First-principles data

Task: estimate the PET-MAD-S 1.6 (machine-learned potential) result for CsLiHgF6 (P312).
Answer: bulk modulus 26 GPa

Task: estimate the DFT-HSE06 result for ordered Nb₀.₅Ta₀.₅SiC₂ (P3m1) (-0.8% uniaxial strain parallel to [11-20]).
Answer: density of states within about 0.2 eV of the Fermi level 0.271 states/eV per atom, energy relative to the unstrained cell 0.842 meV/atom and uniaxial stress, positive in tension -2.801 GPa

Q: What does PET-MAD-S 1.6 (machine-learned potential) give for Ag5H4F (R-3m)?
A: The lowest optical phonon at the zone centre (negative if imaginary) is -33.43 cm⁻¹.

Task: estimate the MACE-MPA-0 (machine-learned potential) result for ordered Mg₀.₂₅Cd₀.₂₅Hg₀.₅Se (Cm).
Answer: volume 29.9 Å³ per atom

Q: What does DFT-r2SCAN give for In₃Ga₂AsBi₄ (R3m)?
A: The formation energy is -0.09 eV per atom.

Task: estimate the PBEsol+DMFT result for Hf3MoRu2 (P4/mmm).
Answer: largest lasting moment of a d shell in the paramagnet 0.228 μB, largest instantaneous moment of a d shell 1.771 μB and mass enhancement of the quasiparticles 1.116

Q: What does DFT-HSE06 give for Pb₆SSe₅ (C2/m) (-1% biaxial strain parallel to (100))?
A: The longest distance from Se to its first shell of neighbours is 3.114 Å and the strain normal to the (100) plane is 0.997 %.

As measured, TiB (Pnma) has a volume of 10.67 Å³/atom (diffraction).
Task: estimate the SG4 result for B27-TiB.
Answer: volume 10.4 Å³ per atom

Task: estimate the DFT-r2SCAN result for AlSrSiO₄F (C2/c).
Answer: theoretical band gap 5.88 eV

Q: What does DFT-PBEsol give for ordered Zn₀.₂₅Mg₀.₇₅S₀.₇₅Se₀.₂₅ (R3m) (cell parameters taken from CdMg₃S₃Se)?
A: The lowest optical phonon at the zone centre (negative if imaginary) is 44.33 cm⁻¹, the mean electronic relative permittivity is 4.797, the long-wavelength refractive index (mean over directions) is 2.190 and the birefringence (extraordinary less ordinary index) is -0.040.

Q: What does PET-MAD-S 1.6 (machine-learned potential) give for Mo₂P₃ (P-6m2) (+1.5% biaxial strain parallel to (0001))?
A: The lowest optical phonon at the zone centre (negative if imaginary) is 146.4 cm⁻¹.

Q: What does PET-OMat-S (machine-learned potential) give for Li₂NaPBr₆ (R-3)?
A: The shear modulus (Hill average) is 10.85 GPa, the Young's modulus (Hill average) is 26.59 GPa, the elastic constant C11 is 37.82 GPa, the elastic constant C12 is 10.57 GPa, the elastic constant C13 is 5.89 GPa and the elastic constant C33 is 27.39 GPa.